Computed values

(100) Ca$_{5}$LaN$_{4}$ surface in C2/m, monoclinic, d$_{slab}$ = 7.6 Å / DFT-LDA / near-Fermi-level density of states (DOS, window half-width ≈ 0.2 eV): 0.469 states/eV per atom
(11-20) Ti$_{4}$InGeC$_{2}$ surface in P-6m2, hexagonal, d$_{slab}$ = 6.2 Å / r2SCAN meta-GGA / theoretical band gap: 0.00 eV
(10-10) ZrAu$_{2}$Al surface in P6$_{3}$/mmc, hexagonal, d$_{slab}$ = 7.6 Å / r2SCAN meta-GGA / near-Fermi-level density of states (DOS, window half-width ≈ 0.2 eV): 0.649 states/eV per atom
PoGa2Se4 in I4/m / DFT-LDA / m$_{h}$* (harmonic average over directions): 0.760 m_e
(10-10) RhPdO$_{2}$ delafossite surface, d$_{slab}$ = 4.4 Å / MS-PBEl / work function Φ: 5.62 eV
VMoIr6 in P-6m2, Cu substituting for Ir (site 2 of 2), 16.7% Cu / DFT (PBEsol) / near-Fermi-level density of states (DOS, window half-width ≈ 0.4 eV): 0.700 states/eV per atom
In$_{2}$Al$_{2}$NP$_{3}$ in Pmm2, orthorhombic, germanium dopant on a phosphorus site (site 1 of 2), sublattice concentration 1/12 / HSE06 hybrid DFT / theoretical energy separation between the highest filled and lowest empty states: 0.000 eV
Sn2OF2 in C2/m, neutral O vacancy, 30-atom cell, from the pure elements / MACE-MPA-0 (machine-learned potential) (remark: doubtful: it includes the strain energy of another functional's geometry) / E$_{form}$: 4.03 eV
Ca$_{3}$Zn$_{9}$In$_{2}$Ga in Fmm2, orthorhombic / SevenNet-0 (machine-learned potential) / Debye characteristic temperature from elastic data: 158.1 K
(11-20) PrAlH$_{6}$ surface in R-3m, rhombohedral, d$_{slab}$ = 12.6 Å / r2SCAN meta-GGA (remark: doubtful: it includes the strain energy of another functional's geometry) / surface energy: 0.47 J m-2
(100) MgPb$_{4}$S$_{4}$Se surface in Imm2, orthorhombic, d$_{slab}$ = 6.1 Å / revTPSS (remark: doubtful) / work function Φ: 4.08 eV
trigonal WNb<sub>3</sub>CN<sub>3</sub> in P3m1, #156, (11-20) surface, d<sub>slab</sub> = 7.3 Å / vdW-DF (remark: doubtful: it includes the strain energy of another functional's geometry) / surface energy: 3.02 J m-2
LaIrGeN, film, in (100) orientation,, thickness t ≈ 10 Å (ordered-cell indices), Co substitution at the outermost Ir sites / DFT (PBEsol) / net magnetization: 0.07 Bohr magnetons per atom
Sc5In2Al in I4/mmm, (100) surface, 6.7 Å film / MACE-MPA-0 (machine-learned potential) / surface energy: 1.08 J m-2
Hf2VSi2Ge in Cmmm / TM / theoretical band gap: 0.00 eV
Pd$_{2}$AgSb in Fm-3m, cubic / DFT (PBEsol) / softest optical mode frequency at q = 0 (negative if unstable): 116.4 cm^-1
(311) Si surface, 6.6 Å slab, dangling bonds saturated with H / HSE06 hybrid DFT / conduction band minimum below the vacuum level: 3.16 eV
Ca$_{3}$STe$_{2}$ in P-3m1, trigonal, neutral lithium interstitial, 24-atom host supercell / r2SCAN meta-GGA (remark: doubtful: the moment doesn't fit the electron count, so bands are partly filled on this k-mesh) / cell spin magnetic moment: 0.665 Bohr magnetons / largest on-site spin moment: 0.027 Bohr magnetons
Zr$_{2}$MoB$_{6}$ in P6/mmm, hexagonal / HSE06 hybrid DFT / near-Fermi-level density of states (DOS, window half-width ≈ 0.4 eV): 0.282 states/eV per atom
Fe$_{5}$Pt$_{4}$Pd in P4/mmm, tetragonal / r2SCAN meta-GGA / cell volume per atom: 13.9 Å³ per atom
NaLiB$_{12}$C$_{2}$ in Pm, monoclinic / AM05 (remark: doubtful: it includes the strain energy of another functional's geometry) / E$_{mix}$ (ref. LiB$_{6}$C and NaB$_{6}$C, both Amm2): -0.706 meV per atom
PdAgF$_{4}$, film, in (100) orientation,, ~11 Å slab cut parallel to {110} of the tetragonal parent structure, with Cl occupying the outermost F sites / r2SCAN meta-GGA / near-Fermi-level density of states (DOS, window half-width ≈ 0.2 eV): 0.493 states/eV per atom
La3Al2Ga2 in Immm / PET-MAD-S 1.6 (machine-learned potential) / ΔH$_{f}$: -0.60 eV/atom
Ba$_{2}$AuP in I4/mmm, tetragonal / SOGGA11 / cell volume per atom: 31.3 Å³ per atom
Fe$_{13}$Si$_{2}$ in C2/m, monoclinic / HSEsol / near-Fermi-level density of states (DOS, window half-width ≈ 0.4 eV): 0.327 states/eV per atom / spin polarization ratio near the Fermi energy: -26.35 % / largest on-site spin moment: 2.909 Bohr magnetons
(100) CsIO$_{3}$ surface in Pmn2$_{1}$, orthorhombic, d$_{slab}$ = 13.1 Å / HSE12s / theoretical band gap: 4.89 eV [lab value: bulk CsIO3 (R3m): band gap 4.2 eV (powder)]
KNaAu2Se2 in Amm2, neutral Au-on-K antisite, 24-atom cell, from the pure elements / HSE06 hybrid DFT (remark: doubtful: it includes the strain energy of another functional's geometry) / E$_{form}$: 2.12 eV
CrNiF$_{6}$ in R-3, rhombohedral, oxygen dopant on a fluorine site, sublattice concentration 1/24 / r2SCAN meta-GGA / lattice parameter a: 4.903 angstrom / cell parameter along the c axis: 13.15 angstrom / mean distance between the dopant and its 2 nearest neighbours: 1.775 angstrom / volumetric strain based on volume per atom: -0.211 %
(001) RbMnO$_{4}$ surface in Pnma, orthorhombic, d$_{slab}$ = 3.8 Å / r²SCAN+SOC (remark: doubtful: it includes the strain energy of another functional's geometry) / surface energy: 0.14 J m-2
In$_{2}$ZrSe$_{3}$ in P2$_{1}$/m, monoclinic, arsenic dopant on a selenium site (3-fold site), sublattice concentration 1/12 / r²SCAN+rVV10+SOC / substitution energy E$_{sub}$: 1.24 eV
(110) TiW$_{2}$Mn surface in F-43m, cubic, d$_{slab}$ = 10.8 Å / DFT (PBEsol) / near-Fermi-level density of states (DOS, window half-width ≈ 0.2 eV): 0.929 states/eV per atom / spin polarization ratio near the Fermi energy: 1.93 % / largest on-site spin moment: 2.157 Bohr magnetons
Mg4Cd3Hg3S2Se8 in Pm / r2SCAN meta-GGA / m$_{h}$* (harmonic average over directions): 0.304 m_e / median photon energy hν for optical transitions: 5.360 eV / E$_{mix}$ (ref. Mg$_{2}$Cd$_{3}$SSe$_{4}$ and Mg$_{2}$Hg$_{3}$SSe$_{4}$, both R3m): 1.162 meV per atom